In2Cu9Ti (C2/m), neutral vacancy on the In sublattice, 36-atom cell by DFT (PBEsol) → density of states N(E) averaged over approximately EF ± 0.4 eV 0.534 states/eV per atom
Co2B (I4/mcm), (100) face, 4.9 Å film by DFT (PBEsol) → average nearest-neighbour interatomic distance 1.990 Å, film thickness measured between the outermost atomic centers 3.835 Å, closest atom–atom distance 1.976 Å
In2SnGeGa2Te6 (Amm2) by DFT (r2SCAN) → formation energy per atom -0.22 eV/atom
Sr2Zn4AlGe3 (P-4m2), neutral B interstitial, 30-atom cell, from the pure elements by DFT (PBEsol) → formation enthalpy 2.13 eV
ScZr2Zn5 (I4/mmm), (100) surface, 11.1 Å film by DFT (r2SCAN) → density of states N(E) averaged over approximately EF ± 0.2 eV 0.692 states/eV per atom
Nb7BaO9 (P4/mmm), substitutional C on the O site (site 1 of 4), 1 in 18 by r²SCAN+rVV10 → density of states N(E) averaged over approximately EF ± 0.4 eV 0.277 states/eV per atom
AuAg (Pmma), (001) surface, 10.0 Å film by r²SCAN+SOC (remark: doubtful) → electron work function 4.92 eV
Ga10FeLa2 (Fmmm), substitutional Zn on the Ga site (site 2 of 4), 1 in 20 by BEEF-vdW (remark: not the ground state) → density of states N(E) averaged over approximately EF ± 0.4 eV 0.440 states/eV per atom, degree of spin polarisation around EF -35.90 %, M_tot per cell 2.44 μ_B, largest local spin magnetic moment μ_spin 1.333 μ_B
ZnFrI3 (Cmc21), (010) face, 14.7 Å film by hybrid DFT (HSE06) → theoretical band gap 4.08 eV
PdTiGe (P-62m), substitutional Pb on the Ge site (next to 6 Pd and 3 Ti), 11.1% Pb by r²SCAN-L (remark: doubtful: the average over energy may be far from the value at the Fermi level itself, and can even change the other way) → density of states N(E) averaged over approximately EF ± 0.4 eV 0.639 states/eV per atom
Ga2RuSc6 (P-62m), (10-10) face, 13.2 Å film by HSE12 → density of states N(E) averaged over approximately EF ± 0.2 eV 0.614 states/eV per atom
InBaP (Pnma) by DFT-LDA → density of states N(E) averaged over approximately EF ± 0.4 eV 0.202 states/eV per atom
Ca3AsP2 (P-62m) by DFT (r2SCAN) → lattice constant a 7.723 Å, unit-cell parameter c 5.781 Å
ordered Cd0.5Zn0.5O (Pna21), (010) face, 6.9 Å film by r²SCAN+D3(BJ)-ATM → valence band maximum below the vacuum level 5.98 eV
YCuTe2 (P2/m), Ag substituting for Cu, 12.5% Ag by hybrid DFT (HSE06) → theoretical largest Eg near the Fermi energy 0.958 eV, theoretical HOMO-LUMO energy gap ΔEHL 0.958 eV; vs observed: undoped YCuTe2 (low-temperature trigonal, P-3m1): band gap 0.6 eV (ceramic)
HfPdCu (P4/mmm), (110) surface, 4.7 Å film by vdW-DF-C09 → density of states N(E) averaged over approximately EF ± 0.2 eV 0.626 states/eV per atom
SnBa2Te3 (C2/c), (001) face, 18.1 Å film by DFT (PBEsol) → valence band maximum below the vacuum level 3.99 eV
L12 SnPd3, substitutional Ni on the Pd site, 4.17% Ni by DFT (r2SCAN) → M_tot per cell 0.074 μ_B, largest local spin magnetic moment μ_spin 0.092 μ_B
ordered Mg0.875Zn0.125O (P4/mmm), neutral vacancy on the O sublattice (site 1 of 4), 32-atom cell, from the pure elements by hybrid DFT (HSE06) (remark: doubtful: it includes the strain energy of another functional's geometry) → formation enthalpy 6.36 eV
Ca2Ni3AlSi4 (P-4m2), neutral Si vacancy (site 3 of 3), 30-atom cell by DFT (PBEsol) → density of states N(E) averaged over approximately EF ± 0.4 eV 0.476 states/eV per atom
PbSr4S5 (I4/mmm) by optB86b-vdW (remark: doubtful: it includes the strain energy of another functional's geometry) → formation energy per atom -2.03 eV/atom
NbNi2 (P63/mmc) by DFT (PBEsol) → volume 12.5 A^3/atom
Ni3CaSi2 (P6/mmm), substitutional Zr on the Ca site, 1 in 6 by rMS-RPBEl (remark: doubtful: it includes the strain energy of another functional's geometry) → substitutional energy -0.70 eV
AlGa2Co3 (P4/mmm), neutral O at an interstitial site, 24-atom cell, from the pure elements by DFT (PBEsol) → formation enthalpy 0.18 eV
Y2SSe2 (C2/m) by PET-MAD-S 1.6 (machine-learned potential) → formation energy per atom -2.28 eV/atom
β′-Mg9Si5, substitutional Au on the Mg site (4-fold site), 1 in 18 by HSE12 → density of states N(E) averaged over approximately EF ± 0.4 eV 0.178 states/eV per atom
In2SrN2 (P63/mmc), (11-20) face, 5.2 Å film by DFT (r2SCAN) → electron work function 3.33 eV
Ta2SnO6 (C2/m), (110) surface, 10.6 Å film by HISS+SOC (remark: doubtful: it includes the strain energy of another functional's geometry) → surface energy σ 0.56 J/m2
zinc-blende InN, substitutional Nb on the In site, 1 in 16 by DFT (r2SCAN) (remark: doubtful: the moment doesn't fit the electron count, so bands are partly filled on this k-mesh) → M_tot per cell 0.562 μ_B, largest local spin magnetic moment μ_spin 0.043 μ_B
Sr5Pd2In (Fmmm), Ba substituting for Sr (3-fold site), 1 in 20 by N12 → density of states N(E) averaged over approximately EF ± 0.4 eV 0.618 states/eV per atom
Ag2GeSSe2 (Cmc21), (010) face, 10.7 Å film by PET-OMAD-S (machine-learned potential) → surface energy σ 0.22 J/m2
In4Ag4Se3S5 (P1) by DFT (r2SCAN) → volume 25.8 A^3/atom